Calculated properties

GGA-PBEsol predicts that rhombohedral Mg$_2$AsI (R3m) has a calculated band gap of 0.67 eV. GGA-PBEsol predicts that CdZnO2 (P3m1) (-1% biaxial strain in the (0001) plane) has a calculated band gap of 0.00 eV. GGA-PBEsol gives orthorhombic Fe$_3$CoPt$_4$Ni$_4$ (Pmm2) (+2% uniaxial strain parallel to [100]) a calculated band gap of 0.00 eV. HSE06@PBE gives SnGe2Si3N8 (Pm) (-2% uniaxial strain along [100]) a calculated band gap of 3.97 eV. PW91 gives tetragonal ordered InP$_{0.6}$As$_{0.4}$ (I$\bar{4}$m2) a calculated band gap of 0.00 eV. Experimentally, InP0.6As0.4 (alloy, F-43m) has a band gap of 0.93 eV (film, 4 K, photoluminescence). HSE06@PBE predicts that tetragonal ordered Cd$_{0.5}$Zn$_{0.5}$Te (P$\bar{4}$m2) has a calculated band gap of 1.73 eV. HSE06@PBE predicts that orthorhombic GaAl$_2$As$_3$ (Imm2) has a calculated band gap of 1.94 eV. LDA gives tetragonal HfTi$_2$Fe (P4/mmm) a calculated band gap of 0.00 eV. GGA-PBE predicts that orthorhombic ordered Cd$_{0.5}$Zn$_{0.5}$S (Ima2) ((100) biaxial strain, ε = -1.5%) has a calculated band gap of 1.36 eV. PBE+D3+SOC predicts that Cs2LiInF6 (Fm-3m) has a calculated band gap of 5.22 eV. HSE06@PBE predicts that InP has a calculated band gap of 1.25 eV. Measurements on it find a band gap of 1.35 eV (cubic (-43m)). rev-vdW-DF2 predicts that tetragonal In$_3$GaP$_2$As$_2$ (P$\bar{4}$m2) (strained +3% in shear between [100] and [001]) (remark: doubtful: the gap is so narrow that the bands may be crossed or inverted) has a calculated band gap of 0.02 eV.